{"formula": "ordered Cd0.6Hg0.4S0.8Te0.2", "sg": "Imm2", "case": "+1.5% (100) biaxial strain", "xc": "PET-MAD-S 1.6 (machine-learned potential)", "lowest zone-center optical phonon frequency (negative if imaginary) [cm^-1]": 21.09}
{"formula": "RbCsI2O6", "sg": "Pm", "xc": "SevenNet-0 (machine-learned potential)", "ΔHf [eV atom⁻¹]": -1.04}
{"formula": "BaAu2In", "sg": "R-3m", "xc": "GGA-PBEsol", "N(E) within ~0.2 eV of EF [states/eV per atom]": 0.494, "Fermi-surface average of vF [10⁵ m/s]": 6.794, "Hill shear modulus [GPa]": 19.83, "VRH-averaged elastic modulus E [GPa]": 52.86, "single-crystal elastic constant C11 [GPa]": 100.4, "single-crystal elastic constant C12 [GPa]": 54.87}
{"formula": "ordered Sn0.25Si0.75", "sg": "Pmmn", "case": "uniaxial strain ∥ [010]: -3%", "xc": "GFN1-xTB (tight binding)", "mean atomic volume [A^3/atom]": 23.9}
{"formula": "Sc3CoAl4", "sg": "Im-3m", "xc": "DFT-LDA", "total magnetic moment per atom [μB per atom]": 0.09}
{"formula": "B4Ca2Co4NO", "sg": "Cmmm", "case": "uniaxial strain ∥ [100]: +2.4%", "xc": "HSE", "remark": "without LO-TO splitting", "highest phonon wavenumber at q = 0 (without LO–TO splitting) [cm^-1]": 1152}
{"formula": "AgBaLaO4", "sg": "I4mm", "xc": "r²SCAN", "N(E) within ~0.2 eV of EF [states/eV per atom]": 0.250}
{"formula": "Li4HgP2", "sg": "R-3m", "xc": "GGA-PBEsol", "ε(0)": 10.2}
{"formula": "FrHgLiS2", "sg": "I-4m2", "xc": "MS-B86bl", "mean atomic volume [A^3/atom]": 27.8}
{"formula": "HfPb2GeO8", "sg": "Cmm2", "xc": "SevenNet-l3i5 (machine-learned potential)", "lowest zone-center optical phonon frequency (negative if imaginary) [cm^-1]": 67.06}
{"formula": "HfMoSi2C4", "sg": "P3m1", "case": "-2% biaxial strain in the (0001) plane", "xc": "r²SCAN", "remark": "doubtful: the average over energy may be far from the value at the Fermi level itself, and can even change the other way", "N(E) within ~0.2 eV of EF [states/eV per atom]": 0.418}
{"formula": "TlSbF4", "sg": "C2", "case": "-1% biaxial strain in the (001) plane", "xc": "MACE-MPA-0 (machine-learned potential)", "mean atomic volume [A^3/atom]": 23.0, "experimental value": "unstrained TlSbF4 (P21/c): volume = 18.04 Å³/atom (diffraction)"}
{"formula": "ordered Mo0.75W0.25SSe", "sg": "P1", "xc": "r2SCAN+D3(BJ)", "computed VBM–CBM gap [eV]": 1.00}
{"formula": "Os3As2", "sg": "P-3m1", "case": "+1.5% shear strain between [0001] and [11-20]", "xc": "HISS", "N(E) within ~0.2 eV of EF [states/eV per atom]": 0.386, "energy difference ΔE with respect to the unstrained lattice [meV atom⁻¹]": 1.069, "shear stress [GPa]": 1.891}
{"formula": "SrCuGa", "sg": "P63/mmc", "xc": "r²SCAN", "resistivity ρ at 300 K [micro-ohm cm]": 22.4}
{"formula": "C6MgN6O6Sr2", "sg": "R-3", "xc": "HSE06+BSE", "lowest direct exciton binding energy [eV]": 1.596, "excitation energy of the lowest-lying bright excitonic state [eV]": 4.393, "n(589 nm) with excitonic effects": 1.946}
{"formula": "ordered Mg0.5Zn0.5S0.75Se0.25", "sg": "P3m1", "xc": "HSE", "computed lowest direct bandgap [eV]": 2.956}
{"formula": "SrPbF6", "sg": "R-3", "xc": "mTASK", "computed VBM–CBM gap [eV]": 5.77}
{"formula": "ordered Cd0.25Hg0.5Zn0.25Te", "sg": "R3m", "xc": "CAM-B3LYP+SOC", "computed VBM–CBM gap [eV]": 2.37}
{"formula": "Hf2CoPdGe2", "sg": "P3m1", "xc": "GGA-PBEsol", "remark": "without LO-TO splitting", "highest phonon wavenumber at q = 0 (without LO–TO splitting) [cm^-1]": 251}
{"formula": "NbCuNi6", "sg": "Cmmm", "case": "at 4 GPa", "xc": "PET-OMat-S (machine-learned potential)", "mean atomic volume [A^3/atom]": 11.5}
{"formula": "Li2CdI4", "sg": "P-42m", "xc": "GGA-PBEsol", "remark": "without LO-TO splitting", "highest phonon wavenumber at q = 0 (without LO–TO splitting) [cm^-1]": 309}
{"formula": "CNb2Sb", "sg": "R-3m", "xc": "HSE", "remark": "doubtful: it includes the strain energy of another functional's geometry", "ΔHf [eV atom⁻¹]": -0.50}
{"formula": "W2NiAl3", "sg": "R-3m", "case": "-4.5% uniaxial strain along [0001]", "xc": "DFT-LDA", "N(E) within ~0.2 eV of EF [states/eV per atom]": 0.388}
{"formula": "AgCu2", "sg": "P4/nmm", "xc": "r²SCAN", "ΔHf [eV atom⁻¹]": 0.18}
{"formula": "CsGe2KPd", "sg": "P-6m2", "case": "+2% (10-10) biaxial strain", "xc": "r²SCAN", "computed lowest direct bandgap [eV]": 0.551}
{"formula": "AlHfNi6", "sg": "P-6m2", "xc": "HSE", "mean atomic volume [A^3/atom]": 11.9}
{"formula": "Al4As6BGa", "sg": "Cm", "xc": "PET-OMat-S+D3(BJ) (machine-learned potential)", "mean atomic volume [A^3/atom]": 21.2}
{"formula": "AlMg4Sn", "sg": "P4/mmm", "xc": "GGA-PBEsol", "mean atomic volume [A^3/atom]": 24.8}
{"formula": "Fe2NiPt5", "sg": "I4/mmm", "case": "-1.2% (001) biaxial strain", "xc": "GGA-PBEsol", "N(E) within ~0.2 eV of EF [states/eV per atom]": 1.068, "spin polarization around the Fermi energy [%]": -53.56, "max. atomic spin moment ms [μ_B]": 3.162, "energy difference ΔE with respect to the unstrained lattice [meV atom⁻¹]": 4.369, "⟨σ∥⟩ (tension positive) [GPa]": -4.309}
{"formula": "N4NbTi2Zr", "sg": "Pmm2", "case": "in the unit cell of ZrNbW2N4", "xc": "AM05", "computed VBM–CBM gap [eV]": 0.00}
{"formula": "Sn2GeSi", "sg": "I212121", "xc": "GGA-PBEsol", "mean atomic volume [A^3/atom]": 27.5}